Computed values

RhAl3 (space group P4/mmm); DFT (PBE); ρ_calc 4.979 g cm⁻³; mean nearest-neighbour (NN) spacing 2.660 Å; cell length a 2.855 Å; lattice parameter c 7.521 Å; mean distance between the rhodium site and the 12 closest atoms 2.681 Å
RuNiGeSi (space group Pm); DFT (PBE); ρ_calc 7.910 g cm⁻³; mean nearest-neighbour (NN) spacing 2.377 Å; cell length a 5.678 Å; lattice parameter b 3.108 Å; lattice parameter c 6.196 Å; β angle of the conventional unit cell 90.12 degrees
LiO4I (space group I41/a); DFT (PBE) (remark: doubtful); ρ_calc 3.664 g cm⁻³; lattice parameter c 16.16 Å; mean distance between the lithium site and the 8 closest atoms 2.694 Å
Zr2CAl MAX phase; DFT (PBEsol); ρ_calc 5.405 g cm⁻³; mean nearest-neighbour (NN) spacing 2.467 Å; cell length a 3.290 Å; lattice parameter c 14.52 Å; mean distance between the aluminum site and the 12 closest atoms 3.166 Å; vs lab value: density = 5.3 g/cm³ (theoretical density from lattice parameters), a = 3.323, c = 14.57 Å (powder XRD)
GaIn2BN4 (space group P3m1); DFT (PBEsol); ρ_calc 6.327 g cm⁻³; mean nearest-neighbour (NN) spacing 1.868 Å; cell length a 3.223 Å; lattice parameter c 10.69 Å; mean distance between the indium site and the 4 closest atoms 2.096 Å
Cu2O (space group Pn-3m), -1.2% biaxial strain in the (001) plane; DFT (r2SCAN); ρ_calc 6.178 g cm⁻³; mean nearest-neighbour (NN) spacing 1.842 Å; shortest Cu nearest-neighbour distance 1.842 Å; distance from Cu to its farthest first-shell neighbor 1.842 Å; (001) out-of-plane strain 2.132 %; vs lab value: unstrained Cu2O (cuprite, Pn-3m): density = 5.9 g/cm³
NiPt (space group R-3m); DFT (PBEsol); ρ_calc 16.21 g cm⁻³; mean nearest-neighbour (NN) spacing 2.603 Å; cell length a 2.677 Å; lattice parameter c 12.56 Å; mean distance between the nickel site and the 12 closest atoms 2.640 Å
Sn2CdZnO4 (space group Cm); DFT (PBE); ρ_calc 5.337 g cm⁻³; mean nearest-neighbour (NN) spacing 2.059 Å; cell length a 15.46 Å; lattice parameter b 3.362 Å; lattice parameter c 5.847 Å; β angle of the conventional unit cell 101.1 degrees